Simulation summary

tetragonal Ba2Se3 (I41md), chlorine replacing selenium (5-fold site), 1 of 18 replaced by MACE-MPA-0 (machine-learned potential) => substitution energy E_sub -1.84 eV
monoclinic Al2CoCu3Ti2 (Pm) by HSE => DOS near EF (about ±0.4 eV) 0.426 states/eV per atom, Hill-averaged shear modulus GH 54.52 GPa, polycrystalline Young's modulus (Hill) 144.4 GPa, Voigt-Reuss-Hill Poisson ratio ν_VRH 0.324
MoFe2Pt3 (P4/mmm), (110) surface, 5.7 Å film by LDA => magnetic moment 1.10 μB/atom
six-layer hexagonal barium ruthenium trioxide, selenium replacing oxygen (site 2 of 2), 1 of 18 replaced by r²SCAN => substitution energy E_sub 4.27 eV
rhombohedral Ba2GaIn3O8 (R-3m) by GGA-PBEsol => electron band mass 0.29 m_0
CuAuInAlTe4 (I-4) by r²SCAN => electron band mass 0.05 m_0
BeMg2Te2Se (Cm) by MGGAC => calculated bandgap energy 2.93 eV
rhombohedral AlInSe3 (R3m), 2D sheet, 1-layer-thick film by r2SCAN+D3(BJ) (remark: doubtful) => IP 6.52 eV
hexagonal Al2Ni3Sr (P6/mmm) by r²SCAN => length of lattice vector a 5.399 Å, c-axis length 3.745 Å
monoclinic Cd3S7Zn4 (Cm), neutral zinc vacancy (site 2 of 4), supercell size: 28 atoms by r²SCAN => average outward relaxation of the first-neighbor shell around the defect 0.011 Å, greatest distance moved by any host atom 0.083 Å
rhombohedral I2RbTl (R-3m), cadmium replacing thallium, 1 of 7 replaced by r²SCAN => total spin moment ms of the cell 1 μB, largest on-site spin moment 0.543 μB
RbPtO6I (P312), (11-20) surface, 5.2 Å film by vdW-DF2 => IP 5.89 eV
orthorhombic BPd2 (Pnnm), zinc replacing palladium, 1 of 16 replaced by r²SCAN => DOS near EF (about ±0.4 eV) 0.234 states/eV per atom
orthorhombic CdPbSe4Sn2 (Cccm) by r²SCAN => cell volume per atom 26.8 Å³/atom
orthorhombic BaNb2O6 (barium metaniobate) (Pbam), (100)-oriented surface, d_slab = 12.1 Å by HSE => calculated Eg^dir 4.522 eV [expt.: bulk BaNb2O6 (C2221): band gap 3.84 eV (powder, diffuse reflectance)]
Co3NiSiGe (Pmn21), (100) surface, 5.5 Å film by HSE => DOS near EF (about ±0.2 eV) 0.221 states/eV per atom, spin polarization near the Fermi level 28.23 %, largest on-site spin moment 1.889 μB
(110)-oriented half-Heusler CoSnTa surface, d_slab = 4.2 Å by GGA-PBEsol => WF 4.36 eV
wurtzite BP (P63mc), (10-10) surface, 13.8 Å film by PET-MAD-S 1.6 (machine-learned potential) => γ_surf 1.70 J/m^2
AgCuAl (I4mm), (100) surface, 7.8 Å film by r²SCAN => calculated bandgap energy 0.00 eV
BaGdO3 (R-3c) by MACE-MPA-0 (machine-learned potential) => lowest zone-centre optic mode frequency (negative when imaginary) -25.73 cm⁻¹
tetragonal FrLiPo (P4/nmm), neutral francium vacancy, 24-atom supercell, elemental reference states by r2SCAN+D4 => formation energy E_f 2.64 eV
monoclinic AsGePZn (Cc) by HSE => cell volume per atom 21.4 Å³/atom
tetragonal BaIn6Zn (P4/mmm), neutral barium vacancy, supercell size: 32 atoms by GGA-PBEsol => DOS near EF (about ±0.4 eV) 0.316 states/eV per atom
Y4ScAs5 (I4/m), (001) surface, 8.5 Å film by HSE => WF 3.95 eV
(11-20)-oriented rhombohedral Hg3MgSeTe3 surface (R3m), d_slab = 4.5 Å by GGA-PBEsol => E_vac − E_CBM 3.76 eV
(001)-oriented TiNiSi-type AlPdY surface, d_slab = 15.3 Å by r²SCAN => average nearest-neighbour interatomic distance 2.661 Å, separation of the film's two opposite outermost atomic planes 14.18 Å, shortest interatomic contact 2.557 Å
hexagonal ZnIn2S4 (P-3m1) by optB86b-vdW => calculated widest DOS gap near the Fermi level EF 0.289 eV, calculated occupied-unoccupied gap 0.289 eV [expt.: ZnIn2S4 (phase not stated): optical gap 2.58 eV (powder, direct Tauc plot, solvothermal in ethylene glycol at 120 C, diffuse reflectance)]
Sr2SbSnP (P21/m) by GGA-PBEsol => Debye temperature ΘD from the average sound velocity 175.0 K
tetragonal Cu2Pd3W (P4/mmm) by GGA-PBEsol => DOS near EF (about ±0.2 eV) 0.571 states/eV per atom, Hill-averaged shear modulus GH 81.68 GPa, polycrystalline Young's modulus (Hill) 217.0 GPa, single-crystal elastic constant C11 337.9 GPa, single-crystal elastic constant C12 123.6 GPa, single-crystal elastic constant C13 185.1 GPa
wurtzstannite Cu2GeHgS4, silicon replacing germanium, 1 of 4 replaced by r²SCAN => substitution energy E_sub -0.93 eV
orthorhombic Al3MoSc2Ti2 (F222) by GGA-PBEsol => mixing energy relative to Sc4MoAl3 and Ti4MoAl3 in the I4/mmm structure 14.35 meV atom⁻¹
triclinic Br5ClKMgSb (P1) by GGA-PBEsol (remark: doubtful) => harmonic average of the effective mass of holes over crystal directions 4.034 m_0